| crystal | symmetry | system | theory | remark | calculated smallest direct gap [eV] | lab value |
|---|---|---|---|---|---|---|
| Al5P2As3 | Cm | (010)-oriented surface, film 7.9 angstroms in thickness | HSE03 | - | 1.968 | - |
| Sn3PtSe8 | C2/m | sheet, 2 layers | HSE06@PBE | - | 1.301 | - |
| MgCdSSe | R3m | (11-20)-oriented surface, film 6.2 angstroms in thickness | DFT-HSE06 | - | 3.229 | - |
| MgF2 | Pa-3 | (001)-oriented surface, film 7.4 angstroms in thickness | DFT-r2SCAN | - | 6.490 | bulk MgF2 (P42/mnm): optical gap = 11.8 eV (single crystal, approximate one-photon absorption edge) |
| CdZnO2 | P3m1 | (11-20)-oriented surface, film 6.9 angstroms in thickness | PBE+D4 | - | 0.945 | - |
| MgZn3O4 | R3m | - | PBE+D3(BJ) | - | 1.046 | Mg0.25Zn0.75O (alloy, wurtzite, P63mc): band gap = 3.8 eV (film, 300 K, optical absorption) |
| Ga3AlN4 | Cm | (010)-oriented surface, film 4.8 angstroms in thickness | HSE06@PBE | - | 2.552 | Ga3AlN4 (alloy, P63mc): band gap = 3.95 eV (film, 106 nm, 300 K, spectroscopic ellipsometry) |
| Ga2AlAs3 | Imm2 | (100)-oriented surface, film 10.2 angstroms in thickness | HSE06@PBE | - | 1.854 | - |
| CdHgS2 | P3m1 | (11-20)-oriented surface, film 4.2 angstroms in thickness | RPBE | - | 1.890 | - |
| GaBP2 | P3m1 | - | DFT-PBEsol | - | 0.998 | - |
| β-Ga2O3 | C2/m | - | DFT (LDA) | - | 2.517 | smallest direct gap = 4.9 eV (β, ARPES) |
| wurtzite MgSe | - | - | HSE06@PBE | - | 3.570 | MgSe (zinc blende, F-43m): band gap = 4.05 eV (300 K) |
| rock salt MgS | Fm-3m | (001)-oriented surface, film 5.2 angstroms in thickness | HSE06@PBE | - | 4.429 | - |
| wurtzite ZnO | P63mc | - | HSE06@PBE | - | 2.563 | band gap = 3.2 eV (wurtzite) |
| Si2GeSn | P3m1 | (11-20) surface, 6.1 Å film, hydrogen-capped | DFT-PBE | - | 2.128 | - |
| BaZn2P2 | I4/mmm | (100) surface, 5.9 Å film | r2SCAN+SOC | - | 0.310 | - |
| AlGa5P6 | Cm | - | DFT-PBE | - | 1.639 | - |
| In4GaPAs4 | I-4m2 | (100)-oriented surface, film 4.2 angstroms in thickness | AM05 | - | 1.359 | - |
| HfSSe | R3m | sheet, 2 layers | DFT-PBEsol | - | 0.964 | - |
| tetragonal scheelite BiVO4 | I41/a | - | DFT-PBEsol | - | 2.071 | - |
| B2NP | R3m | - | rVV10 | - | 1.482 | - |
| 2H-SnS2 | P-3m1 | sheet, 4 layers | HSE06@PBE | - | 2.493 | bulk SnS2 (CdI2 type (C6), P-3m1): smallest direct gap = 2.88 eV (direct transition, optical absorption) |
| chalcopyrite CuGaSe2 | - | (110)-oriented surface, film 8.0 angstroms in thickness | DFT (LDA) | - | 0.921 | bulk CuGaSe2 (chalcopyrite, I-42d): band gap = 1.63 eV (298 K) |
| Si-I | - | (110)-oriented surface, 7.7-Å-thick slab passivated with hydrogen | DFT-PBEsol | - | 1.100 | bulk Si (Fd-3m): smallest direct gap = 3.4 eV (300 K) |
| LiCl | - | (10-10) slab, t ≈ 14 Å, outermost Cl atoms replaced with I | GLLB-SC | - | 6.396 | - |
| anticotunnite Na2S | - | (010)-oriented surface, film 10.8 angstroms in thickness | DFT-PBEsol | - | 1.791 | - |
| arsenopyrite (FeAsS) | - | (010)-oriented surface, film 5.6 angstroms in thickness | DFT-HSE06 | doubtful | 1.407 | bulk FeAsS (P21/c): band gap = 0.78 eV |
| InAlAsP | P3m1 | (11-20)-oriented surface, film 4.1 angstroms in thickness | DFT-PBEsol | - | 2.163 | - |
| CaMgSi | Pnma | (001)-oriented surface, film 12.4 angstroms in thickness | DFT (LDA) | doubtful: the gap is so narrow that the bands may be crossed or inverted | 0.211 | bulk CaMgSi (Pnma): band gap = 0.26 eV (photoemission) |
| MgZnO2 | P3m1 | - | PBEsol+D3 | - | 1.757 | MgZnO2 (alloy, P63mc): band gap = 4.5 eV (film) |
| Al2O3 | R-3 | (11-20)-oriented surface, film 9.6 angstroms in thickness | PBE0@PBE | - | 6.233 | bulk Al2O3 (α, R-3c): band gap = 8.8 eV (direct) |
| HgZnSe2 | P63mc | (10-10) surface, 10.8 Å film | DFT-HSE06 | - | 1.300 | - |